Simulation summary

Q: What does HSE06 hybrid DFT give for MgRuPb2O6 [C2/m]?
A: The N(E) within ~0.2 eV of E$_F$ is 0.160 states/eV per atom, the spin polarisation in the vicinity of the Fermi level is 97.82 % and the largest single-site spin moment (m$_{max}$) is 1.524 Bohr magnetons.

Task: estimate the optB88-vdW result for WC-type RuB.
Answer: min. optical phonon freq. at Γ (imag. as negative) 508.6 cm⁻¹

Q: What does DFT (PBEsol) give for AgMnAlTe3 [Cm] (remark: not the ground state)?
A: The E$_f$ is -0.15 eV per atom.

Task: estimate the PBEsol+D3(BJ) result for ordered Zn$_{0.5}$Cd$_{0.5}$Ga$_2$O$_4$ [F$\bar{4}$3m, no. 216].
Answer: electron effective mass m* 0.21 m_e

Q: What does AM05 give for InAuAg$_2$ [P4/mmm, no. 123]?
A: The cell volume per atom is 17.7 Å³/atom.

Q: What does r2SCAN meta-GGA give for ordered Ta$_{0.2}$Nb$_{0.8}$N [Amm2, no. 38] (with the lattice vectors of TaW$_4$N$_5$)?
A: The calculated VBM–CBM gap is 0.00 eV.

Task: estimate the r²SCAN+rVV10 result for ordered In$_{0.6}$Al$_{0.4}$P$_{0.4}$Sb$_{0.6}$ [R3m, no. 160] (ε_[1$\bar{1}$00] = +1.5%, uniaxial).
Answer: calculated VBM–CBM gap 0.00 eV

Task: estimate the HSE06+D3(BJ) result for ordered GaAlTe$_{0.5}$Se$_{2.5}$ [Cm, no. 8].
Answer: electron effective mass m* 0.36 m_e

Task: estimate the HSE06 hybrid DFT result for Ag$_2$ScYS$_4$ [Cmm2, no. 35].
Answer: D$_{calc}$ 4.821 g/cm³, mean nearest-neighbour (NN) spacing 2.592 angstrom, lattice parameter a 9.095 angstrom, b lattice parameter 9.130 angstrom, lattice parameter c 3.964 angstrom and average bond length from Y to its 6 closest atoms 2.769 angstrom

Task: estimate the HSEsol result for gamma′-GaSe [R$\bar{3}$m, no. 166] (-4.5% (0001) biaxial strain).
Answer: calculated VBM–CBM gap 2.32 eV
Measurements on unstrained GaSe (layered) find a band gap of 2.05 eV (300 K, direct).

Task: estimate the DFT (PBEsol) result for Mg3CdTeS3 [R3m] (-0.5% uniaxial strain along [11-20]).
Answer: min. optical phonon freq. at Γ (imag. as negative) 59.59 cm⁻¹, average ε$_∞$ 5.113 and static refractive index n(0) averaged over directions 2.261

Q: What does MACE-MPA-0+D3(BJ) (machine-learned potential) give for AuK$_5$As$_2$ [R$\bar{3}$m, no. 166]?
A: The single-crystal elastic constant C44 is 3.92 GPa, the ν$_{VRH}$ is 0.336, the aggregate compressional wave velocity V$_P$ is 3.009 km/s, the v$_t$ (polycrystal) is 1.494 km/s and the Θ$_D$ (elastic) is 160.5 K.

Task: estimate the DFT (PBEsol) result for SrH$_2$SnO$_2$BrCl [Cm, no. 8].
Answer: electron effective mass m* 0.67 m_e

Q: What does HSE06 hybrid DFT give for Na2Be2AsP [Imma] (remark: doubtful: it includes the strain energy of another functional's geometry)?
A: The ΔE$_{mix}$ vs. P4/nmm NaBeP and P4/nmm NaBeAs is 0.997 meV per atom.

Q: What does HSE06 hybrid DFT give for SiO2 [P1]?
A: The calculated smallest direct gap is 7.570 eV.
In the lab, SiO2 (P42/mnm) shows an optical gap of 8.75 eV (single crystal, 290 K, optical absorption threshold).

Task: estimate the HSE06 hybrid DFT result for KBiF4 (potassium bismuth fluoride) [P4/mmm, #123].
Answer: cell volume per atom 16.6 Å³/atom